First-principles data

We ran mTASK on BaInSnH (P3m1) and found that its calculated minimum direct band gap is 0.807 eV.

When BaHfAs2O8 (C2/m) is calculated with GW (G0W0 from r²SCAN), the calculated minimum direct band gap is 7.028 eV.

When chalcopyrite CdGeP2 (I-42d) is calculated with BEEF-vdW, the calculated minimum direct band gap is 0.621 eV. In the lab, it shows a band gap of 1.8 eV.

When Na2HgSiSSe3 (No. 8) is calculated with WC, the calculated minimum direct band gap is 1.104 eV.